DFT results

- monoclinic Bi2NP in P2, No. 3: r2SCAN+rVV10 density 8.02 g/cm3, energy above the convex hull of competing phases 87 meV atom⁻¹, E_coh 3.46 eV atom⁻¹, total density of states (TDOS) at EF 0.08 per eV per atom
- hexagonal NSc3 in P6322, No. 182: r²SCAN compression modulus 92 GPa
- hexagonal MoN4SiZn2 in P63/mmc, No. 194: r²SCAN formation energy from the elements -0.42 eV atom⁻¹
- tetragonal Mo2N6W in I41/amd, No. 141: r²SCAN density 3.33 g/cm3, energy above the convex hull of competing phases 275 meV atom⁻¹, E_coh 5.50 eV atom⁻¹
- tetragonal Ni4P2Ti in P42/mnm, No. 136, (201) slab: r²SCAN E_vac − EF 4.67 eV
- LuYMnAl3 in P63mc: r²SCAN (remark: the magnetic order is undecided) maximum magnetic moment on an individual atom 3.69 μ_B, magnetization 0.35 T, abs((N_↑ − N_↓)/(N_↑ + N_↓)) at EF 12 %, ferromagnetic stabilization energy relative to the lowest competing magnetic order 1 meV per magnetic atom
- tetragonal AsBaCr in P4/nmm, No. 129: r2SCAN+rVV10 mean atomic volume 25.5 Å³/atom
- orthorhombic Ga2MnS4 in Pna21, No. 33: HSE06 theoretical direct gap Eg^dir 3.24 eV; vs observed: Ga2MnS4 (I-4): band gap 3.75 eV (single crystal, along c, spectroscopic ellipsometry)
- Nb2Mn3Be in R-3m, (11-26) surface, no spin: PBEsol E_vac − EF 4.36 eV
- monoclinic AgMg2O8P2 in P21/c, No. 14: r²SCAN density 3.74 g/cm3, energy above the convex hull of competing phases 16 meV atom⁻¹, E_coh 5.12 eV atom⁻¹
- monoclinic MoNO7Se in P21, No. 4: r2SCAN+rVV10 mean atomic volume 13.2 Å³/atom
- Sc2NiCu in P4/mmm: r²SCAN mean atomic volume 16.3 Å³/atom
- orthorhombic CuMo2PtS6 in Pnma, No. 62: r2SCAN+rVV10 density 6.14 g/cm3, energy above the convex hull of competing phases 35 meV atom⁻¹, E_coh 4.79 eV atom⁻¹
- monoclinic Ag2O8P2V in P21/c, No. 14: r2SCAN+U formation energy from the elements -2.01 eV atom⁻¹
- monoclinic O6RuV2 in P21, No. 4: r2SCAN+U density 5.48 g/cm3, energy above the convex hull of competing phases 7 meV atom⁻¹
- monoclinic La2Mo2Te5 in P21/m, No. 11: r2SCAN+rVV10 formation energy from the elements -1.11 eV atom⁻¹
- orthorhombic GePdS3 in Pbam, No. 55: HSE06 theoretical bandgap energy 2.41 eV
- tetragonal CoFe6Rh2 in I4/mmm, No. 139, (219) slab: r²SCAN E_vac − EF 4.22 eV
- monoclinic AsFeSe2Ti in P21/m, No. 11: r2SCAN+rVV10 (remark: the magnetic order is undecided) maximum magnetic moment on an individual atom 2.86 μ_B, magnetization 0.28 T, abs((N_↑ − N_↓)/(N_↑ + N_↓)) at EF 42 %
- trigonal Mo2N4Zn3 in P3m1, No. 156: r²SCAN mean atomic volume 11.4 Å³/atom
- orthorhombic AsLi5O in Pnma, No. 62: r2SCAN+rVV10 shear modulus G 36 GPa, Young's modulus 86 GPa
- MgScN in P42/mmc: r²SCAN density 3.06 g/cm3, energy above the convex hull of competing phases 272 meV atom⁻¹, E_coh 4.69 eV atom⁻¹, total density of states (TDOS) at EF 0.12 per eV per atom
- CoRhAs in Pnma, (100) surface: PBEsol surface energy 1.23 J/m²
- triclinic Ga2O5Si in P-1, No. 2: r2SCAN+rVV10 density 5.17 g/cm3, energy above the convex hull of competing phases 13 meV atom⁻¹, E_coh 5.62 eV atom⁻¹